Simulation summary

formula	symmetry	functional	result	experiment
L12 AlCu3	-	PBE	lattice constant a 3.698 Å	-
tetragonal Cu2NiSnSe4	No. 82	PBEsol	lattice constant a 5.541 Å; lattice constant c 11.19 Å	a = 5.665, c = 11.34 Å (powder X-ray diffraction)
monoclinic WMoO6	No. 7	PBEsol	lattice constant a 5.307 Å; lattice constant b 5.241 Å; lattice constant c 7.748 Å	-
orthorhombic Al4BSb5	No. 44	PBEsol	lattice constant a 4.204 Å; lattice constant b 21.22 Å; lattice constant c 6.007 Å; density 4.508 g/cm³; mean distance to the nearest neighbour 2.516 Å; shortest distance between two atoms 2.292 Å	-